Ga1 Ir3 Y2 [R-3m]; PBEsol; a-axis lattice constant: 5.499 angstrom; unit cell dimension c: 12.03 angstrom; crystal density: 13.03 g/cc; average nearest-neighbor distance: 2.690 angstrom; average nearest-neighbor distance around Y (CN = 16): 3.147 angstrom
A15 V3Au [Pm-3n]; PBEsol; a-axis lattice constant: 4.808 angstrom; crystal density: 10.45 g/cc; average nearest-neighbor distance: 2.475 angstrom; average nearest-neighbor distance around V (CN = 14): 2.794 angstrom [experiment: a = 4.876 Å (A15)]
Al1 Mg2 Y3 [P-3m1]; r2SCAN; a-axis lattice constant: 5.273 angstrom; unit cell dimension c: 6.468 angstrom; crystal density: 3.650 g/cc; average nearest-neighbor distance: 3.207 angstrom; average nearest-neighbor distance around Al (CN = 8): 3.216 angstrom
KInSb [C2/m]; HSE06; a-axis lattice constant: 11.67 angstrom; b: 4.655 angstrom; unit cell dimension c: 8.232 angstrom; crystal density: 4.163 g/cc; average nearest-neighbor distance: 3.093 angstrom; conventional-cell β: 100.3 deg
Pt2Si [I4/mmm]; r2SCAN; a-axis lattice constant: 3.946 angstrom; unit cell dimension c: 5.964 angstrom; crystal density: 14.96 g/cc; average nearest-neighbor distance: 2.473 angstrom; average nearest-neighbor distance around Pt (CN = 10): 2.702 angstrom [experiment: a = 3.933, c = 5.91 Å, density 15.196 g/cm³ (α, ZrH2 type, at 34 at.% Si, X-ray density)]
Pb1 Pt2 Y1 [P6_3/mmc]; r2SCAN; a-axis lattice constant: 4.639 angstrom; unit cell dimension c: 9.046 angstrom; crystal density: 13.52 g/cc; average nearest-neighbor distance: 2.865 angstrom; average nearest-neighbor distance around Pb (CN = 6): 2.811 angstrom
Cu1 Ir1 Nb1 Ru1 [Pmmm]; r2SCAN; a-axis lattice constant: 3.617 angstrom; b: 3.922 angstrom; unit cell dimension c: 4.003 angstrom; crystal density: 13.15 g/cc; average nearest-neighbor distance: 2.668 angstrom; average nearest-neighbor distance around Ru (CN = 12): 2.723 angstrom
TaSe2, sheet; r²SCAN+D3(BJ); a-axis lattice constant: 3.495 angstrom; average nearest-neighbor distance: 2.593 angstrom; geometric thickness (center to center of the outermost atoms): 3.257 angstrom
Hg1 Se2 Sn1, nanosheet, bilayer, parallel stacking, Se over Sn; r²SCAN+D3(BJ); a-axis lattice constant: 4.215 angstrom; average nearest-neighbor distance: 2.673 angstrom; geometric thickness (center to center of the outermost atoms): 13.01 angstrom; center-to-center interlayer distance: 7.964 angstrom
Ca2In2S5, sheet, two layers, turned 180°, S over S; HSE06+D3; a-axis lattice constant: 4.008 angstrom; average nearest-neighbor distance: 2.543 angstrom; geometric thickness (center to center of the outermost atoms): 30.13 angstrom; center-to-center interlayer distance: 16.99 angstrom
Al1 Ta3 [Cmcm]; r2SCAN; a-axis lattice constant: 6.220 angstrom; b: 9.570 angstrom; unit cell dimension c: 4.670 angstrom; crystal density: 13.62 g/cc; average nearest-neighbor distance: 2.784 angstrom; average nearest-neighbor distance around Al (CN = 12): 2.920 angstrom
TiRh4Zn2Al [P4/mmm]; r2SCAN; a-axis lattice constant: 4.236 angstrom; unit cell dimension c: 6.038 angstrom; crystal density: 9.459 g/cc; average nearest-neighbor distance: 2.593 angstrom; average nearest-neighbor distance around Zn (CN = 8): 2.601 angstrom
Ge1 Sb2 Se4, nanosheet; r²SCAN+rVV10; a-axis lattice constant: 3.964 angstrom; average nearest-neighbor distance: 2.763 angstrom; geometric thickness (center to center of the outermost atoms): 10.50 angstrom
montroydite (mercuric oxide); r²SCAN+D3(BJ); a-axis lattice constant: 6.687 angstrom; b: 5.492 angstrom; unit cell dimension c: 3.535 angstrom; crystal density: 11.08 g/cc; average nearest-neighbor distance: 2.057 angstrom; average nearest-neighbor distance around Hg (CN = 2): 2.060 angstrom [experiment: a = 6.613, b = 5.521, c = 3.522 Å (diffraction, on the paper's own axes), density 11.14 g/cm³ (298 K)]
Cu1 In1 Pt2 [I4/mmm]; r2SCAN; a-axis lattice constant: 4.067 angstrom; unit cell dimension c: 7.481 angstrom; crystal density: 15.26 g/cc; average nearest-neighbor distance: 2.763 angstrom; average nearest-neighbor distance around Cu (CN = 12): 2.800 angstrom
Ag1 Co4 Ni1 [Amm2]; PBEsol; a-axis lattice constant: 3.611 angstrom; b: 3.616 angstrom; unit cell dimension c: 10.52 angstrom; crystal density: 9.728 g/cc; average nearest-neighbor distance: 2.434 angstrom; average nearest-neighbor distance around Co (CN = 12): 2.525 angstrom
H1 In1 Sn1 Sr1 [P3m1]; HSE06; a-axis lattice constant: 4.669 angstrom; unit cell dimension c: 5.244 angstrom; crystal density: 5.403 g/cc; average nearest-neighbor distance: 2.341 angstrom; average nearest-neighbor distance around Sr (CN = 3): 2.715 angstrom
CoN [F-43m]; r2SCAN; a-axis lattice constant: 4.220 angstrom; crystal density: 6.448 g/cc; average nearest-neighbor distance: 1.827 angstrom; average nearest-neighbor distance around Co (CN = 4): 1.827 angstrom [experiment: a = 4.28 Å (powder, X-ray diffraction)]
Mg2C3 [C2/m]; r2SCAN; a-axis lattice constant: 4.763 angstrom; b: 4.670 angstrom; unit cell dimension c: 5.006 angstrom; crystal density: 2.604 g/cc; average nearest-neighbor distance: 1.687 angstrom; conventional-cell β: 104.2 deg [experiment: a = 4.831, b = 4.7 Å (synchrotron powder X-ray diffraction, on the paper's own axes), density 2.58 g/cm³ (β, monoclinic)]
BaHOBr [P63mc]; HSE06; a-axis lattice constant: 4.476 angstrom; unit cell dimension c: 11.00 angstrom; crystal density: 4.076 g/cc; average nearest-neighbor distance: 1.929 angstrom; average nearest-neighbor distance around Br (CN = 13): 3.493 angstrom
rock-salt InSe [Fm-3m]; r2SCAN; a-axis lattice constant: 5.861 angstrom; crystal density: 6.392 g/cc; average nearest-neighbor distance: 2.931 angstrom; average nearest-neighbor distance around In (CN = 6): 2.931 angstrom [experiment: InSe (phase not stated): density 5.55 g/cm³]
LaCuInGa2 [Imm2]; r2SCAN; a-axis lattice constant: 4.322 angstrom; b: 4.392 angstrom; unit cell dimension c: 10.89 angstrom; crystal density: 7.338 g/cc; average nearest-neighbor distance: 2.616 angstrom; average nearest-neighbor distance around Cu (CN = 5): 2.516 angstrom
Mn2 S1 Se2, nanosheet; r²SCAN+rVV10; a-axis lattice constant: 3.559 angstrom; average nearest-neighbor distance: 2.504 angstrom; geometric thickness (center to center of the outermost atoms): 5.907 angstrom
Ga1 Ni3 Te2, nanosheet, parallel-stacked bilayer, Te on top of Te; r²SCAN+D3(BJ); a-axis lattice constant: 3.932 angstrom; average nearest-neighbor distance: 2.443 angstrom; geometric thickness (center to center of the outermost atoms): 13.69 angstrom; center-to-center interlayer distance: 8.694 angstrom